First-principles data

KLiS [P4/nmm, #129] by HSE06 -> calculated minimum vertical band gap 4.192 eV
ordered K<sub>0.5</sub>Na<sub>0.5</sub>ZnSb [P-3m1, #164] by SOGGA -> calculated minimum vertical band gap 0.672 eV
wurtzite CdS, +0.5% biaxial strain in the (11-20) plane by B3PW91 -> calculated minimum vertical band gap 2.274 eV; vs experimental value: unstrained CdS (P63mc): band gap = 2.5 eV
ZrRuCl<sub>6</sub> [P31m, #157] by LDA -> calculated minimum vertical band gap 1.307 eV
monoclinic rubidium actinium bismuth sulfide Rb2AcBiS4 [P2/m], external pressure of 4 GPa by HSE06 -> calculated minimum vertical band gap 2.933 eV
Cs<sub>2</sub>PbF<sub>6</sub> [P-3m1, #164] by PBE0 -> calculated minimum vertical band gap 6.725 eV, Hill-averaged shear modulus G<sub>H</sub> 8.55 GPa, Hill-averaged Young's modulus 22.26 GPa, second-order elastic constant C<sub>11</sub> 35.04 GPa, second-order elastic constant C<sub>12</sub> 14.86 GPa, second-order elastic constant C<sub>13</sub> 11.95 GPa
ordered Sc<sub>0.5</sub>In<sub>0.5</sub>N [R3m, #160], +1.5% uniaxial strain along [0001], other dimensions held by r2SCANh -> calculated minimum vertical band gap 2.205 eV
ordered Cd<sub>0.5</sub>Mg<sub>0.5</sub>S<sub>0.5</sub>Se<sub>0.5</sub> [P-4m2, #115] by HSE06 -> calculated minimum vertical band gap 2.694 eV
Cs<sub>2</sub>MgSnCl<sub>6</sub> [Fm-3m, #225] by HSE06 -> calculated minimum vertical band gap 4.271 eV
MgBe<sub>2</sub>P<sub>2</sub> [P-3m1, #164] by LDA -> calculated minimum vertical band gap 2.682 eV
Mg3Cd4S5Se2 [R3m] by r2SCAN -> calculated minimum vertical band gap 2.038 eV
NaLi<sub>2</sub>BiBr<sub>6</sub> [R-3, #148], +2.25% biaxial strain in the (0001) plane by AM05 -> calculated minimum vertical band gap 3.423 eV
Al2Tl2SSe3 [P3m1] by evGW0@r2SCAN -> calculated minimum vertical band gap 1.999 eV
wurtzite BAs, -4.5% uniaxial strain along [0001], other dimensions held by mTASK -> calculated minimum vertical band gap 2.204 eV; vs experimental value: unstrained BAs (zinc blende, F-43m): smallest direct gap = 4.12 eV (300 K, spectroscopic ellipsometry)
MgCdSnS<sub>3</sub> [P3m1, #156], -0.5% biaxial strain in the (11-20) plane by r2SCAN+D3(BJ) -> calculated minimum vertical band gap 1.533 eV
CsKWO2F4 [Cm], -1.5% biaxial strain in the (001) plane by PBEsol -> calculated minimum vertical band gap 2.789 eV
MgGePAs [I212121] by r2SCAN -> calculated minimum vertical band gap 1.647 eV
ZnIn<sub>4</sub>N<sub>4</sub>S [R3m, #160], +2% biaxial strain in the (0001) plane, other dimensions held by HSE06 -> calculated minimum vertical band gap 0.344 eV
MgTe [F-43m, #216] by DD-r2SCANH -> calculated minimum vertical band gap 3.934 eV; vs experimental value: band gap = 3.5 eV (quoted in the Experimental column of Table 1)
ZrS<sub>2</sub> [R-3m, #166], +3% biaxial strain in the (0001) plane, other dimensions held by r2SCAN0 -> calculated minimum vertical band gap 3.259 eV
SrTiN2 [P4/nmm] by GLLB-SC -> calculated minimum vertical band gap 2.076 eV; vs experimental value: band gap = 1.63 eV (polycrystal, optical absorption edge)
CdGe<sub>2</sub>I<sub>6</sub> [C2/m, #12] by LDA -> calculated minimum vertical band gap 2.130 eV
α-Bi<sub>2</sub>O<sub>3</sub> [P2<sub>1</sub>/c, #14], +1.6% biaxial strain in the (001) plane, other dimensions held by HSE06 -> calculated minimum vertical band gap 3.677 eV; vs experimental value: unstrained Bi2O3 (β, tetragonal, P-421c): band gap = 2.58 eV
ordered In<sub>0.75</sub>Al<sub>0.25</sub>P<sub>0.5</sub>Sb<sub>0.5</sub> [Cmm2, #35], on the lattice of In3AlP2As2 by HSE06 -> calculated minimum vertical band gap 1.083 eV